CsNa₃P₄O₁₂·4H₂O (space group Imm2, orthorhombic)
functional: the RPA on the volume (on PBEsol's orbitals)
RPA equilibrium volume: 12.22 A^3/atom
measured: volume 12.39 Å³/atom (diffraction)

BeCu₂I₄ (space group I4̄2m, tetragonal)
functional: the RPA on the volume (on r2SCAN's orbitals)
RPA equilibrium volume: 29.05 A^3/atom

NaO₂Tl (space group R3̄m, rhombohedral)
functional: the RPA on the volume (on PBEsol's orbitals)
RPA equilibrium volume: 13.44 A^3/atom

Na6Be8O11 (space group P-1)
functional: the RPA on the volume (on PBEsol's orbitals)
RPA equilibrium volume: 10.40 A^3/atom
measured: volume 10.64 Å³/atom (diffraction)

BaO₁₆Ta₆ (space group Amm2, orthorhombic)
functional: the RPA on the volume (on r2SCAN's orbitals)
RPA equilibrium volume: 13.04 A^3/atom

cryolite-type Cl₆Na₃Sc
functional: the RPA on the volume (on PBEsol's orbitals)
RPA equilibrium volume: 23.26 A^3/atom

Li₅NbO₅ (space group C2/m, monoclinic)
functional: the RPA on the volume (on r2SCAN's orbitals)
RPA equilibrium volume: 9.66 A^3/atom

BaMgO₂ (space group P3₁21, trigonal)
functional: the RPA on the volume (on r2SCAN's orbitals)
RPA equilibrium volume: 16.97 A^3/atom